Relaxed structures from a DFT study of Re on Si's site in ZrSiO4 (I41/amd)

They can include metastable forms and reference structures, such as a clean host or a free molecule. Learned potentials proposed many of the starting structures, and made any amorphous part.

A periodic cell (O168ReSi41Zr42, charge -5), relaxed in r2SCAN with forces of up to 0.16 eV/Å left:
252
Lattice="-13.2452 0 5.988 -6.6226 -13.2452 0 3.3113 3.3113 14.9701" pbc="T T T"
O -4.518 -8.204 0.273
Si -3.302 -4.956 0.754
O -6.498 -10.279 0.917
O -6.563 -12.823 0.978
O -9.964 -12.83 1.81
O -3.281 -6.176 1.822
O -3.289 -3.73 1.816
Si -6.614 -4.969 2.256
Zr -3.227 -1.632 2.28
Re -6.154 -11.377 2.504
O -7.784 -8.493 2.596
O -5.38 -8.211 2.638
O -5.38 -1.643 2.666
O -1.15 -1.477 2.677
O -12.018 -11.58 3.33
O -7.845 -4.962 3.305
O -5.377 -4.959 3.296
O -7.914 -11.786 3.434
Si -6.467 -9.26 3.38
Zr -9.907 -4.982 3.742
Zr -3.318 -4.974 3.746
Si -6.6 -1.657 3.744
Zr -9.843 -11.616 3.787
O -9.922 -2.886 4.132
O -9.918 -9.496 4.181
O -9.9 -7.065 4.166
O -3.276 -7.045 4.182
O -3.285 -2.883 4.169
O -3.348 -0.464 4.219
O -13.245 -9.49 4.811
O -13.244 -7.048 4.81
O -6.608 -2.861 4.813
O -6.637 -0.418 4.798
O -6.796 -9.439 4.966
O -6.603 -6.973 4.973
O -0.604 -0.543 5.112
Zr -6.698 -11.654 5.22
Zr -13.243 -11.587 5.24
Si -9.93 -8.279 5.248
Si -9.92 -1.669 5.209
Zr -6.615 -5.087 5.27
Zr -13.242 -4.944 5.252
Si -3.328 -1.691 5.275
O -17.73 -11.644 5.563
O -15.327 -11.563 5.647
O -11.215 -11.595 5.721
O -11.156 -4.977 5.669
O -8.729 -4.961 5.665
O -4.5 -4.953 5.666
O -2.064 -4.922 5.684
O -8.786 -11.545 5.754
O -15.329 -8.294 6.3
O -11.18 -8.272 6.293
O -4.506 -8.29 6.324
O -11.144 -1.686 6.254
O -8.708 -1.684 6.28
O -4.574 -1.652 6.32
O -8.775 -8.248 6.378
O -2.203 -1.841 6.44
Zr -6.64 -8.213 6.641
Si -16.568 -11.621 6.695
Zr -13.251 -8.279 6.747
Si -9.936 -4.97 6.74
Si -3.295 -4.96 6.741
Zr -6.644 -1.661 6.723
Zr -13.219 -1.552 6.738
Si -10.002 -11.582 6.787
O -13.278 -3.753 7.121
O -13.277 -10.36 7.171
O -6.647 -10.334 7.22
O -13.26 -6.183 7.177
O -6.617 -3.716 7.193
O -6.68 0.442 7.173
O -6.642 -6.162 7.272
O 0.041 0.405 7.289
O -16.692 -10.374 7.724
O -9.91 0.375 7.72
O -9.949 -6.179 7.824
O -3.288 -6.189 7.801
O -9.914 -3.756 7.812
O -3.347 0.433 7.849
O -10.01 -10.365 7.864
O -3.357 -3.773 7.853
Zr -16.598 -8.291 8.23
Zr -9.93 -8.271 8.246
Zr -3.339 -8.284 8.219
Si -13.252 -4.931 8.22
Zr -9.957 -1.665 8.221
Si -13.328 -11.581 8.256
Si -6.637 -11.554 8.254
Si -6.631 -4.915 8.27
Zr -3.343 -1.663 8.26
O -11.998 -1.784 8.595
O -7.844 -1.687 8.646
O -14.469 -8.259 8.657
O -7.874 -8.253 8.697
O -12.028 -8.247 8.662
O -5.389 -8.249 8.685
O -1.238 -1.666 8.7
O -5.41 -1.633 8.684
O -12.067 -11.591 9.299
O -14.532 -11.549 9.328
O -14.459 -4.906 9.31
O -12.022 -4.942 9.285
O -7.849 -4.912 9.348
O -5.41 -4.925 9.339
O -1.243 1.671 9.34
O 1.198 1.7 9.35
Zr -17.026 -11.661 9.622
Si -6.628 -8.256 9.722
Si -13.253 -8.226 9.732
Zr -9.941 -4.952 9.736
Zr -3.314 -4.961 9.72
Si -6.647 -1.639 9.732
Si 0.001 -1.646 9.739
Zr -9.976 -11.578 9.755
Si -13.137 -1.301 9.766
O -12.253 0.311 9.787
O -16.595 -9.495 10.114
O -9.819 -0.484 10.122
O -9.947 -9.485 10.185
O -9.941 -7.041 10.173
O -3.311 -7.04 10.153
O -9.932 -2.908 10.196
O -3.317 -2.86 10.171
O -3.316 -0.42 10.182
O -6.635 -9.472 10.813
O -13.231 -9.445 10.807
O -13.248 -6.997 10.793
O -6.628 -7.037 10.807
O -6.634 -2.853 10.816
O -13.097 -2.742 10.761
O -6.648 -0.427 10.812
O -0.002 -0.427 10.813
Zr -13.339 -11.558 11.192
Si -16.564 -8.301 11.205
Si -9.934 -8.26 11.241
Si -3.314 -8.265 11.222
Zr -6.627 -4.949 11.235
Zr -13.23 -4.825 11.187
Si -9.93 -1.649 11.225
Si -3.312 -1.642 11.243
Zr -0.012 1.677 11.225
O -4.529 -4.914 11.625
O -2.078 -4.912 11.614
O 2.09 1.619 11.626
O -17.79 -11.54 11.682
O -11.155 -4.965 11.655
O -8.716 -4.973 11.674
O -4.556 1.669 11.651
O -2.108 1.667 11.674
O -15.264 -11.578 11.807
O -15.333 -8.302 12.28
O -8.713 -8.26 12.312
O -4.545 -8.266 12.273
O -11.149 -8.249 12.314
O -8.725 -1.662 12.324
O -11.159 -1.579 12.294
O -4.533 -1.638 12.308
O -2.087 -1.637 12.308
Si -16.566 -11.57 12.726
Zr -6.609 -8.266 12.729
Zr -13.254 -8.246 12.706
Si -9.941 -4.958 12.732
Si -3.302 -4.924 12.682
Zr -13.315 -1.635 12.735
Zr -6.632 -1.626 12.723
Zr 0.009 -1.642 12.726
Si -3.342 1.67 12.726
O -6.62 -10.366 13.149
O -13.23 -6.174 13.15
O -6.62 -6.169 13.145
O -13.229 -3.737 13.137
O -6.638 -3.73 13.143
O -13.204 -10.333 13.161
O -6.588 0.439 13.166
O 0.003 0.443 13.152
O -3.308 -6.16 13.691
O -3.304 -3.7 13.75
O -16.582 -10.365 13.828
O -9.949 -10.356 13.8
O -9.938 -6.174 13.807
O -9.945 -3.736 13.797
O -9.974 0.455 13.821
O -3.327 0.451 13.802
Zr -9.932 -8.268 14.232
Zr -3.299 -8.294 14.234
Si -13.23 -4.956 14.209
Si -6.628 -4.949 14.215
Zr -9.957 -1.632 14.217
Zr -3.314 -1.635 14.237
Si -6.608 1.678 14.208
Si 0.007 1.661 14.228
O -14.471 -8.262 14.635
O -12.021 -8.255 14.65
O -5.423 -8.275 14.626
O -5.407 -1.656 14.641
O -7.846 -8.269 14.657
O -12.011 -1.679 14.685
O -7.847 -1.661 14.653
O -1.215 -1.643 14.654
O -7.838 -4.97 15.289
O -14.453 -4.942 15.278
O -12.015 -4.948 15.293
O -5.398 -4.923 15.258
O 1.222 1.649 15.296
O -7.834 1.668 15.275
O -5.394 1.667 15.297
O -1.22 1.658 15.284
Zr -3.297 -4.941 15.647
Si -13.252 -8.267 15.703
Si -6.613 -8.287 15.728
Zr -9.905 -4.959 15.733
Si -6.622 -1.669 15.718
Zr -9.948 1.665 15.709
Zr -3.287 1.665 15.737
O -16.554 -9.49 16.145
O -9.926 -9.484 16.145
O -9.922 -7.051 16.147
O -9.918 -2.877 16.149
O -3.327 -2.84 16.118
O -9.922 -0.439 16.142
O -3.305 -0.422 16.154
O -13.244 -9.492 16.768
O -6.604 -7.066 16.79
O -13.246 -7.043 16.77
O -13.244 -2.863 16.804
O -6.6 -2.888 16.789
O -6.618 -0.443 16.777
Si -9.911 -8.268 17.228
Zr -13.23 -4.954 17.201
Zr -6.514 -5.001 17.232
Si -9.919 -1.655 17.216
Zr -6.61 1.651 17.192
O -11.131 -4.96 17.636
O -8.685 -4.965 17.644
O -8.706 1.627 17.602
O -4.509 1.66 17.628
O -15.32 -8.267 18.245
O -11.158 -8.263 18.267
O -11.147 -1.655 18.277
O -8.696 -1.664 18.281
Zr -13.244 -8.279 18.691
Si -9.906 -4.96 18.712
Si -9.928 1.625 18.677
O -13.24 -6.169 19.11
O -13.205 -3.736 19.117
O -6.588 2.859 19.098
O -9.928 0.411 19.743
O -9.942 2.871 19.678
Si -13.224 -4.955 20.19
O -12.032 -1.658 20.62

A periodic cell (O168ReSi41Zr42, charge -4, atomic moments summing to 0.9 μB), relaxed in r2SCAN with forces of up to 0.14 eV/Å left:
252
Lattice="-13.2452 0 5.988 -6.6226 -13.2452 0 3.3113 3.3113 14.9701" pbc="T T T"
O -4.514 -8.214 0.267
Si -3.302 -4.954 0.749
O -6.481 -10.3 0.909
O -6.551 -12.832 0.974
O -9.934 -12.817 1.828
O -3.289 -6.174 1.817
O -3.286 -3.73 1.814
Si -6.613 -4.974 2.252
Zr -3.232 -1.636 2.273
Re -6.242 -11.425 2.474
O -7.79 -8.504 2.59
O -5.375 -8.278 2.626
O -5.379 -1.643 2.665
O -1.142 -1.473 2.67
O -12.018 -11.581 3.323
O -7.846 -4.968 3.299
O -5.376 -4.961 3.293
Si -6.498 -9.249 3.385
O -7.892 -11.702 3.492
Zr -9.909 -4.978 3.74
Zr -3.315 -4.975 3.745
Si -6.601 -1.658 3.741
Zr -9.895 -11.606 3.8
O -9.914 -2.882 4.132
O -9.93 -9.5 4.182
O -9.903 -7.069 4.158
O -3.283 -7.057 4.168
O -3.279 -2.874 4.162
O -3.335 -0.452 4.218
O -13.248 -9.494 4.807
O -13.242 -7.052 4.805
O -6.618 -2.863 4.809
O -6.631 -0.417 4.794
O -6.788 -9.459 4.966
O -6.603 -6.991 4.964
O -0.579 -0.539 5.098
Zr -13.249 -11.589 5.241
Si -9.934 -8.277 5.246
Zr -13.243 -4.957 5.243
Si -9.921 -1.664 5.205
Zr -6.684 -11.668 5.26
Zr -6.615 -5.096 5.265
Si -3.324 -1.686 5.271
O -17.731 -11.606 5.566
O -15.323 -11.595 5.642
O -11.209 -11.589 5.708
O -11.157 -4.976 5.666
O -8.731 -4.966 5.66
O -4.499 -4.952 5.661
O -2.065 -4.928 5.676
O -8.788 -11.554 5.757
O -15.322 -8.278 6.29
O -11.181 -8.271 6.293
O -4.508 -8.294 6.322
O -11.144 -1.688 6.252
O -8.717 -1.652 6.288
O -4.571 -1.651 6.314
O -8.775 -8.254 6.372
O -2.196 -1.828 6.434
Zr -6.641 -8.216 6.642
Si -16.56 -11.598 6.689
Zr -13.248 -8.278 6.743
Si -9.936 -4.97 6.736
Si -3.294 -4.961 6.737
Zr -6.641 -1.664 6.718
Zr -13.219 -1.59 6.728
Si -10.004 -11.582 6.791
O -13.28 -3.76 7.12
O -13.282 -10.363 7.167
O -6.643 -10.346 7.217
O -13.258 -6.185 7.169
O -6.623 -3.716 7.189
O -6.674 0.441 7.166
O -6.639 -6.165 7.269
O 0.039 0.408 7.282
O -16.608 -10.359 7.727
O -10 0.413 7.74
O -9.949 -6.177 7.822
O -3.289 -6.19 7.797
O -9.912 -3.754 7.807
O -3.351 -3.773 7.848
O -3.363 0.433 7.85
O -10.019 -10.366 7.865
Zr -16.577 -8.286 8.22
Zr -9.932 -8.269 8.245
Zr -3.336 -8.283 8.213
Si -13.251 -4.94 8.219
Zr -9.955 -1.669 8.218
Si -13.335 -11.585 8.251
Si -6.64 -11.558 8.261
Si -6.632 -4.916 8.267
Zr -3.344 -1.664 8.259
O -11.995 -1.8 8.589
O -7.847 -1.676 8.643
O -14.466 -8.262 8.656
O -12.028 -8.252 8.659
O -7.873 -8.256 8.693
O -5.389 -8.253 8.683
O -1.236 -1.664 8.697
O -5.414 -1.64 8.677
O -14.55 -11.567 9.315
O -12.085 -11.586 9.306
O -14.458 -4.917 9.309
O -12.022 -4.947 9.284
O -7.85 -4.917 9.344
O -5.41 -4.926 9.335
O -1.247 1.666 9.341
O 1.198 1.693 9.352
Zr -16.956 -11.657 9.652
Si -6.628 -8.26 9.72
Si -13.251 -8.231 9.73
Zr -9.941 -4.954 9.733
Zr -3.313 -4.962 9.715
Si -6.647 -1.641 9.729
Si 0.002 -1.646 9.737
Zr -9.983 -11.579 9.754
Si -13.131 -1.325 9.761
O -12.235 0.32 9.753
O -16.611 -9.51 10.117
O -3.311 -7.042 10.146
O -9.812 -0.473 10.125
O -9.945 -9.487 10.183
O -9.939 -7.041 10.172
O -9.93 -2.899 10.185
O -3.316 -2.863 10.169
O -3.319 -0.421 10.18
O -13.236 -9.452 10.803
O -6.636 -9.477 10.811
O -13.243 -7.003 10.792
O -6.627 -7.04 10.804
O -6.636 -2.854 10.812
O -13.099 -2.748 10.758
O -6.644 -0.429 10.809
O 0 -0.428 10.812
Zr -13.335 -11.564 11.196
Si -16.568 -8.305 11.201
Si -9.934 -8.261 11.24
Si -3.315 -8.269 11.21
Zr -6.628 -4.95 11.229
Zr -13.231 -4.84 11.186
Si -9.924 -1.648 11.223
Si -3.312 -1.643 11.239
Zr -0.015 1.674 11.227
O -4.53 -4.918 11.62
O -2.076 -4.92 11.611
O 2.088 1.619 11.626
O -17.789 -11.545 11.672
O -11.155 -4.963 11.652
O -8.716 -4.97 11.67
O -4.558 1.667 11.653
O -2.111 1.667 11.671
O -15.294 -11.581 11.756
O -15.334 -8.304 12.271
O -11.15 -8.255 12.312
O -8.714 -8.262 12.313
O -4.544 -8.271 12.266
O -8.721 -1.665 12.322
O -11.157 -1.577 12.286
O -4.533 -1.639 12.306
O -2.086 -1.638 12.304
Si -16.564 -11.573 12.724
Zr -6.615 -8.268 12.724
Zr -13.255 -8.248 12.703
Si -9.941 -4.96 12.728
Si -3.303 -4.927 12.675
Zr -13.309 -1.643 12.733
Zr -6.631 -1.631 12.721
Zr 0.009 -1.643 12.72
Si -3.341 1.67 12.726
O -6.619 -10.366 13.149
O -13.229 -6.176 13.141
O -6.622 -6.173 13.142
O -13.23 -3.741 13.133
O -6.635 -3.733 13.14
O -13.221 -10.339 13.153
O -6.604 0.44 13.157
O 0 0.444 13.152
O -3.313 -6.161 13.691
O -3.303 -3.705 13.746
O -16.575 -10.368 13.82
O -9.946 -10.356 13.799
O -9.936 -6.177 13.803
O -9.944 -3.738 13.794
O -3.322 0.45 13.801
O -9.968 0.452 13.813
Zr -9.931 -8.271 14.227
Zr -3.299 -8.296 14.201
Si -13.231 -4.961 14.204
Si -6.627 -4.952 14.211
Zr -9.952 -1.637 14.213
Zr -3.312 -1.633 14.23
Si -6.611 1.675 14.206
Si 0.007 1.662 14.228
O -14.47 -8.262 14.629
O -12.021 -8.26 14.643
O -5.415 -8.272 14.626
O -7.846 -1.661 14.649
O -5.405 -1.654 14.639
O -1.215 -1.641 14.648
O -7.841 -8.276 14.659
O -12.012 -1.678 14.678
O -12.015 -4.953 15.287
O -7.837 -4.971 15.288
O -14.451 -4.948 15.274
O -5.396 -4.93 15.256
O -7.835 1.664 15.275
O -5.394 1.665 15.288
O -1.216 1.667 15.289
O 1.226 1.652 15.293
Zr -3.292 -4.94 15.637
Si -13.251 -8.269 15.697
Si -6.607 -8.285 15.728
Zr -9.91 -4.959 15.725
Si -6.621 -1.668 15.714
Zr -9.946 1.66 15.707
Zr -3.288 1.663 15.731
O -16.552 -9.496 16.138
O -9.926 -9.486 16.14
O -9.923 -7.052 16.142
O -9.918 -2.879 16.144
O -3.319 -2.852 16.117
O -9.925 -0.442 16.136
O -3.305 -0.429 16.149
O -13.245 -9.493 16.764
O -6.603 -7.068 16.797
O -13.245 -7.046 16.767
O -13.241 -2.865 16.798
O -6.601 -2.889 16.784
O -6.617 -0.442 16.775
Si -9.915 -8.271 17.219
Zr -13.228 -4.955 17.195
Zr -6.536 -4.994 17.223
Si -9.919 -1.657 17.212
Zr -6.609 1.65 17.188
O -11.13 -4.961 17.629
O -8.688 -4.972 17.639
O -8.706 1.62 17.6
O -4.508 1.662 17.622
O -15.322 -8.269 18.239
O -11.154 -8.265 18.265
O -11.147 -1.656 18.274
O -8.697 -1.663 18.277
Zr -13.242 -8.278 18.683
Si -9.909 -4.964 18.708
Si -9.928 1.622 18.674
O -13.226 -6.17 19.106
O -13.212 -3.735 19.108
O -6.601 2.863 19.094
O -9.93 0.411 19.745
O -9.932 2.866 19.681
Si -13.219 -4.952 20.183
O -12.032 -1.659 20.615

A periodic cell (O168ReSi41Zr42, charge +3), relaxed in r2SCAN with forces of up to 0.13 eV/Å left:
252
Lattice="-13.2452 0 5.988 -6.6226 -13.2452 0 3.3113 3.3113 14.9701" pbc="T T T"
O -4.551 -8.272 0.319
Si -3.308 -4.967 0.745
O -6.619 -12.927 1.161
O -6.628 -10.248 1.166
O -9.929 -12.798 1.837
O -3.32 -6.188 1.818
O -3.298 -3.747 1.821
Re -6.626 -11.59 2.244
Zr -3.317 -1.666 2.25
Si -6.62 -4.896 2.259
O -7.836 -8.288 2.652
O -5.415 -8.287 2.652
O -5.399 -1.632 2.68
O -1.207 -1.64 2.659
O -12.104 -11.589 3.327
O -7.966 -11.607 3.322
O -7.838 -4.952 3.324
O -5.401 -4.948 3.321
Si -6.626 -8.294 3.74
Zr -9.934 -4.966 3.745
Zr -3.309 -4.966 3.748
Si -6.623 -1.647 3.748
Zr -10.133 -11.588 3.771
O -9.94 -9.518 4.169
O -9.929 -7.072 4.16
O -3.325 -7.07 4.155
O -9.929 -2.871 4.17
O -3.299 -2.861 4.16
O -3.312 -0.417 4.173
O -6.626 -9.6 4.728
O 0.005 -0.346 4.745
O -13.261 -9.53 4.813
O -13.249 -7.098 4.811
O -6.625 -7.097 4.828
O -6.62 -2.871 4.816
O -6.632 -0.428 4.823
Si -9.931 -8.288 5.238
Zr -13.244 -5.039 5.214
Zr -6.623 -4.964 5.24
Si -9.937 -1.652 5.24
Si -3.301 -1.647 5.242
Zr -13.313 -11.603 5.266
Zr -6.618 -11.594 5.462
O -17.891 -11.59 5.739
O -15.401 -11.593 5.658
O -11.188 -11.591 5.681
O -8.728 -11.587 5.657
O -11.159 -4.98 5.662
O -8.715 -4.974 5.661
O -4.532 -4.963 5.655
O -2.092 -4.957 5.654
O -15.351 -8.302 6.316
O -11.151 -8.292 6.308
O -8.701 -8.303 6.299
O -4.551 -8.305 6.293
O -11.165 -1.665 6.311
O -4.523 -1.65 6.31
O -8.721 -1.644 6.319
O -2.071 -1.632 6.303
Si -16.6 -11.593 6.743
Si -9.943 -11.589 6.742
Zr -13.246 -8.308 6.734
Si -9.936 -4.976 6.733
Si -3.311 -4.96 6.729
Zr -13.238 -1.86 6.713
Zr -6.616 -1.669 6.739
Zr -6.628 -8.241 6.76
O -13.251 -10.39 7.162
O -6.614 -10.376 7.206
O -13.249 -6.24 7.16
O -6.623 -6.183 7.161
O -13.244 -3.827 7.162
O -6.626 -3.75 7.153
O -6.626 0.428 7.165
O 0.011 0.44 7.209
O -16.59 -10.382 7.826
O -9.926 -10.369 7.807
O -9.933 -6.194 7.805
O -3.316 -6.185 7.79
O -9.945 -3.752 7.804
O -3.306 -3.739 7.802
O -9.962 0.441 7.827
O -3.301 0.437 7.805
Si -13.184 -11.604 8.232
Zr -16.55 -8.267 8.23
Zr -9.94 -8.279 8.235
Zr -3.312 -8.277 8.201
Si -13.244 -5.043 8.248
Si -6.623 -4.96 8.236
Zr -9.918 -1.674 8.235
Zr -3.307 -1.65 8.235
Si 0.019 1.656 8.3
O -12.032 -1.647 8.644
O -14.47 -8.305 8.66
O -12.031 -8.3 8.654
O -7.842 -8.273 8.651
O -5.409 -8.272 8.651
O -7.839 -1.651 8.662
O -5.401 -1.652 8.654
O -1.209 -1.659 8.658
O -18.538 -11.598 9.321
O -14.398 -11.596 9.313
O -11.981 -11.595 9.307
O -14.465 -4.992 9.307
O -12.026 -4.989 9.309
O -7.845 -4.961 9.303
O -5.404 -4.961 9.303
O -1.206 1.655 9.337
O 1.245 1.655 9.337
Zr -9.904 -11.584 9.738
Si -13.246 -8.294 9.731
Si -6.627 -8.276 9.729
Zr -9.929 -4.971 9.732
Zr -3.312 -4.952 9.715
Si -6.615 -1.651 9.733
Si 0.006 -1.658 9.739
Si -13.241 -1.645 9.735
Zr -16.364 -11.594 9.764
O -3.319 -7.049 10.116
O -9.942 -2.866 10.149
O -3.3 -0.425 10.149
O -16.557 -9.518 10.153
O -9.931 -9.495 10.153
O -9.942 -7.056 10.15
O -3.31 -2.866 10.153
O -9.925 -0.423 10.158
O -13.243 -9.512 10.806
O -6.627 -9.494 10.805
O -13.25 -7.069 10.798
O -6.632 -7.058 10.803
O -6.619 -2.869 10.806
O -13.243 -2.845 10.816
O -6.616 -0.427 10.803
O 0.013 -0.436 10.81
Si -3.327 -8.277 11.149
Si -16.567 -8.287 11.218
Si -9.945 -8.273 11.221
Zr -13.243 -4.978 11.228
Zr -6.62 -4.959 11.222
Si -9.936 -1.652 11.229
Si -3.306 -1.643 11.221
Zr -6.554 1.652 11.26
Zr 0.024 1.652 11.255
O -11.153 -4.959 11.649
O -8.71 -4.965 11.649
O -4.532 -4.958 11.647
O -2.094 -4.961 11.647
O -17.754 -11.598 11.651
O -15.3 -11.597 11.663
O 2.108 1.647 11.662
O -4.497 1.67 11.658
O -2.062 1.676 11.665
O -4.538 -8.277 12.248
O -15.347 -8.282 12.288
O -11.155 -8.274 12.303
O -8.721 -8.269 12.294
O -8.716 -1.655 12.3
O -11.165 -1.634 12.292
O -4.524 -1.631 12.298
O -2.088 -1.635 12.299
Zr -13.249 -8.281 12.72
Zr -6.668 -8.274 12.696
Si -9.931 -4.962 12.719
Si -3.313 -4.947 12.712
Zr -6.62 -1.658 12.725
Zr 0.004 -1.66 12.725
Si -9.91 1.648 12.732
Si -3.279 1.688 12.73
Zr -13.24 -1.696 12.753
O -13.247 -6.187 13.138
O -13.245 -3.754 13.149
O -6.618 -3.753 13.147
O -13.223 -10.373 13.154
O -6.585 -10.351 13.167
O -6.598 -6.201 13.157
O -6.594 0.437 13.153
O 0.015 0.443 13.159
O -16.545 -10.374 13.788
O -9.911 -10.344 13.803
O -9.925 -6.181 13.794
O -3.315 -6.169 13.792
O -9.932 -3.743 13.791
O -3.31 -3.711 13.782
O -9.919 0.43 13.8
O -3.292 0.47 13.8
Zr -3.329 -8.278 13.995
Zr -9.943 -8.261 14.216
Si -13.246 -4.978 14.222
Si -6.615 -4.971 14.219
Zr -9.924 -1.66 14.223
Zr -3.307 -1.586 14.195
Si -6.603 1.655 14.229
Si 0.019 1.664 14.229
O -14.47 -8.281 14.632
O -12.027 -8.273 14.645
O -7.809 -8.271 14.631
O -12.023 -1.665 14.647
O -7.831 -1.658 14.644
O -5.388 -1.651 14.647
O -1.219 -1.647 14.646
O -5.31 -8.277 14.729
O -14.466 -4.969 15.29
O -12.026 -4.971 15.291
O -7.83 -4.974 15.298
O -5.386 -4.961 15.289
O -7.827 1.649 15.294
O -5.387 1.661 15.302
O -1.198 1.672 15.305
O 1.246 1.65 15.299
Si -13.254 -8.28 15.707
Si -6.614 -8.276 15.72
Zr -9.938 -4.962 15.707
Zr -3.314 -4.763 15.686
Si -6.612 -1.652 15.717
Zr -9.909 1.641 15.72
Zr -3.303 1.688 15.721
O -16.561 -9.508 16.108
O -9.947 -9.482 16.142
O -9.948 -7.052 16.14
O -9.927 -2.886 16.137
O -3.308 -2.798 16.141
O -9.925 -0.445 16.145
O -3.305 -0.385 16.148
O -13.254 -9.496 16.788
O -13.258 -7.064 16.788
O -6.614 -7.067 16.808
O -13.247 -2.877 16.798
O -6.605 -2.876 16.788
O -6.617 -0.438 16.796
Si -9.998 -8.267 17.203
Zr -13.252 -4.965 17.209
Zr -6.636 -4.953 17.213
Si -9.93 -1.669 17.21
Zr -6.613 1.651 17.215
O -11.162 -4.988 17.637
O -8.717 -4.992 17.64
O -8.701 1.647 17.641
O -4.529 1.675 17.648
O -15.36 -8.278 18.234
O -11.2 -8.277 18.287
O -11.146 -1.68 18.288
O -8.711 -1.684 18.286
Zr -13.253 -8.28 18.683
Si -9.944 -5.002 18.704
Si -9.918 1.635 18.711
O -13.28 -6.207 19.145
O -13.246 -3.756 19.138
O -6.649 2.891 19.149
O -9.92 0.398 19.777
O -9.925 2.858 19.788
Si -13.256 -4.977 20.206
O -12.018 -1.666 20.634

A periodic cell (O64ReSi15Zr16, charge -3, atomic moments summing to 1.8 μB), relaxed in r2SCAN with forces of up to 0.31 eV/Å left:
96
Lattice="6.6226 -6.6226 5.988 6.6226 6.6226 5.988 -6.6226 -6.6226 5.988" pbc="T T T"
O -1.273 -1.687 2.698
O 1.142 -1.214 2.668
Si -0.047 -1.6 3.74
Zr 3.336 1.674 3.794
O 3.145 -2.803 4.081
O 3.382 -0.415 4.181
O 0.079 -2.871 4.737
O -0.069 -0.46 4.884
Zr 0.013 -4.976 5.213
Si 3.307 -1.651 5.219
O 4.408 -4.623 5.521
O -4.444 -4.899 5.594
O -2.048 -4.96 5.667
O 2.066 -5 5.681
O 2.114 1.66 5.746
O 4.559 1.681 5.692
O 4.528 -1.712 6.285
O 2.099 -1.64 6.298
O 5.536 -6.315 6.73
Si 3.343 -4.964 6.713
Si -3.288 -4.949 6.727
Zr 6.627 -1.818 6.735
Zr 0.01 -1.655 6.727
Zr 6.562 5.133 6.676
Si 3.344 1.648 6.771
O 0.014 -3.76 7.134
O 6.641 -3.828 7.146
O -0.003 -6.203 7.161
O 6.624 0.397 7.156
O 6.677 2.883 7.171
O -3.235 -6.185 7.783
O 3.216 -6.201 7.778
O 3.344 -3.76 7.812
O -3.276 -3.73 7.793
O 3.367 0.403 7.809
Re 6.986 -5.707 7.933
O 3.305 2.852 7.855
Zr 3.292 -8.283 8.219
Zr -3.318 -8.243 8.212
Si 0.033 -4.974 8.229
Zr 3.332 -1.685 8.225
Si 6.627 1.639 8.201
O 1.202 -8.292 8.648
O -1.199 -1.67 8.639
O 1.247 -1.732 8.606
O -1.239 -8.299 8.656
O 5.406 -1.685 8.652
O 7.858 -1.673 8.67
O -1.192 -4.962 9.29
O 1.245 -4.967 9.295
O 7.837 1.613 9.299
O 5.411 1.653 9.292
O 5.398 -5.048 9.426
O 7.989 -4.958 9.476
Si -0.011 -8.285 9.732
Zr 3.435 -4.982 9.73
Si 0.043 -1.706 9.692
Si 6.625 -1.671 9.719
Zr 3.301 1.654 9.734
Zr 9.931 1.688 9.725
O 3.313 -9.494 10.146
O 9.912 -2.849 10.119
O 3.299 -7.071 10.159
O 3.322 -2.878 10.157
O 3.316 -0.452 10.155
O 9.98 -0.42 10.197
O 0.143 -0.463 10.695
O 0.004 -9.506 10.782
O -0.005 -7.06 10.782
O 0.009 -2.913 10.755
O 6.609 -2.862 10.812
O 6.608 -0.44 10.78
Si 3.307 -8.288 11.223
Zr 0.039 -4.974 11.23
Zr 6.629 -4.959 11.16
Si 3.308 -1.667 11.23
Si 9.907 -1.673 11.227
Zr -0.024 -11.647 11.369
O 2.106 -4.984 11.651
O 4.548 -4.953 11.738
O 2.099 -8.297 12.303
O 4.534 -8.302 12.287
O 11.068 -1.883 12.31
O 2.121 -1.683 12.326
O 4.539 -1.663 12.293
O 8.665 -1.654 12.27
Si 3.297 -4.969 12.743
Zr 6.611 -1.674 12.723
O 6.658 -6.215 13.163
O 6.627 -3.748 13.153
O 3.275 -6.205 13.794
O 3.256 -3.736 13.801
Zr 3.318 -8.282 14.219
Si 6.624 -4.981 14.222
O 5.345 -5.001 15.205
O 7.855 -4.972 15.268
